DFT results

GLLB-SC run on GaPSe4 (space group I-4), biaxially strained by -2.4% in the (001) plane finished: calculated direct band gap = 3.107 eV
GW (G₀W₀@PBE) run on GaAl2As3 (space group P3m1), +1.6% uniaxial strain along [1-100], other dimensions held finished: calculated direct band gap = 1.769 eV
r2SCAN0 run on ordered CsTlBr1.5Cl1.5 (space group Fmm2), -1.6% uniaxial strain parallel to [010] finished: calculated direct band gap = 2.788 eV
GW (G₀W₀@PBE) run on Al2InP2As (space group P3m1) finished: calculated direct band gap = 2.426 eV
optB88-vdW run on Bi5SbSe9, sheet finished: calculated direct band gap = 1.050 eV
PBEsol run on HfMg4SiO8 (space group C2/m), under an applied pressure of 16 GPa finished: calculated direct band gap = 3.695 eV
HSE06@PBE run on zinc-blende BeS finished: calculated direct band gap = 6.814 eV
PBE0@PBE run on Si3CO8 (space group C2), +0.75% biaxial strain in the (001) plane finished: calculated direct band gap = 8.611 eV
HSE06 run on ordered PbZr0.5Ti0.5O3 (space group I4mm), +1.5% uniaxial strain parallel to [001] finished: calculated direct band gap = 4.365 eV
LDA run on AlBN2 (space group P-6m2) finished: calculated direct band gap = 2.258 eV
HSE06 run on AlAgCs2F6 (space group Fm-3m) finished: calculated direct band gap = 5.647 eV
PBEsol run on ordered GaP0.25As0.75 (space group Pc), biaxially strained by +1% in the (010) plane finished: calculated direct band gap = 0.549 eV; vs experiment: GaP0.25As0.75 (alloy, F-43m): band gap 1.72 eV (film, photoluminescence)
RPBE run on TiMg2SiO6 (space group R3), -3% [1-100] uniaxial strain, lateral dimensions fixed finished: calculated direct band gap = 3.428 eV
HSE06 run on SnSrF2I2, 2D sheet finished: calculated direct band gap = 3.688 eV
GFN1-xTB (tight binding) run on ordered W0.5Mo0.5S2, 2D sheet, +0.75% in-plane uniaxial strain perpendicular to the shortest lattice vector finished: calculated direct band gap = 1.715 eV
GW (G₀W₀@PBE) run on ZrCaO3 (space group P4mm) finished: calculated direct band gap = 5.394 eV